Computed values

| Formula | Symmetry | Case | lab value | Theory | Result |
|---|---|---|---|---|---|
| monoclinic BaSeP₂O₈ | No. 12 | - | - | r²SCANh | calculated smallest direct gap 4.405 eV |
| orthorhombic NiBaO₂ | No. 63 | +1.6% isotropic strain within the (100) plane | - | DFT (PBEsol) | calculated smallest direct gap 0.474 eV |
| IrO2 | P42/mnm | +4.5% shear strain between [110] and [001] | - | v2-sregTM | average DOS within approximately ±0.2 eV of the Fermi level 0.490 states/eV per atom |
| rhombohedral Sc₅P₄Sb | No. 166 | - | - | SevenNet-l3i5 (machine-learned potential) | lowest zone-center optical phonon frequency (negative if imaginary) 58.29 cm^-1 |
| monoclinic MgCa₂O₂I₂ | No. 12 | - | - | r2SCAN meta-GGA | median energy of optical transitions 7.440 eV |
| monoclinic La₃B₂C₂N₂ | No. 12 | - | - | r2SCAN meta-GGA | unit-cell parameter a 13.03 angstrom; cell parameter along the b axis 3.806 angstrom; lattice parameter c 6.680 angstrom; ρ 5.691 g/cm^3; average nearest-neighbor distance 1.802 angstrom; angle β between the conventional lattice vectors a and c 120.2 ° |
| trigonal Al₄GaBP₆ | No. 156 | - | - | DFT (PBEsol) | hole eff. mass (directional harmonic avg.) 0.333 m_e; Hill-averaged shear modulus G_H 49.41 GPa; VRH Young's modulus 125.7 GPa; c11 158.0 GPa; c12 57.90 GPa |
| SrBa2Te3 | P-3m1 | - | - | r2SCAN meta-GGA | E_form -2.1 eV/atom |
| monoclinic PtNb₂Ta₈ | No. 12 | - | - | r2SCAN meta-GGA | ρ 15.58 g/cm^3; average nearest-neighbor distance 2.833 angstrom; unit-cell parameter a 16.61 angstrom; cell parameter along the b axis 3.329 angstrom; lattice parameter c 7.303 angstrom; angle β between the conventional lattice vectors a and c 105.2 ° |
| trigonal In₃Cu₄Ag | No. 156 | - | - | PET-OMat-S (machine-learned potential) | V/N 18 Å^3/atom |
| monoclinic SnBr₂I₂ | No. 15 | at 2 GPa | - | rev-vdW-DF2 | calculated smallest direct gap 1.496 eV |
| orthorhombic Al₂RhNi | No. 44 | - | - | MS-PBEl | calculated E_g 0.0 eV |
| monoclinic Pt₃NiCo₄ | No. 8 | - | - | MACE-MPA-0 (machine-learned potential) | E_form 0.0 eV/atom |
| orthorhombic BaSi₂ | - | +0.75% isotropic strain within the (010) plane | - | DFT (PBEsol) | CBM effective mass 0.34 m_e |
| orthorhombic InB₂N₂As | No. 42 | - | - | RPA@r²SCAN | E_form -0.2 eV/atom |
| monoclinic C₄H₄O₂ | No. 4 | - | volume 10.46 Å³/atom (154 K, diffraction) | r²SCAN+D3(BJ) | V/N 10 Å^3/atom |